Computed values

NaTlBa2Te4 [I-42m] | DFT-r2SCAN (remark: without LO-TO splitting) | highest optical phonon frequency at Γ: 142 cm⁻¹
Tl3InCl4 [Pmmn] | r²SCAN+rVV10 (remark: without LO-TO splitting) | highest optical phonon frequency at Γ: 201 cm⁻¹
HfS₂ [Pnma, no. 62] | r²SCAN+rVV10 (remark: without LO-TO splitting) | highest optical phonon frequency at Γ: 374 cm⁻¹ [lab value: HfS2 (1T, P-3m1): highest zone-centre phonon 337.4 cm⁻¹ (single crystal, 300 K, Raman scattering)]
NaBe4AlP4 [I-4m2] | r²SCAN+rVV10 (remark: without LO-TO splitting) | highest optical phonon frequency at Γ: 602 cm⁻¹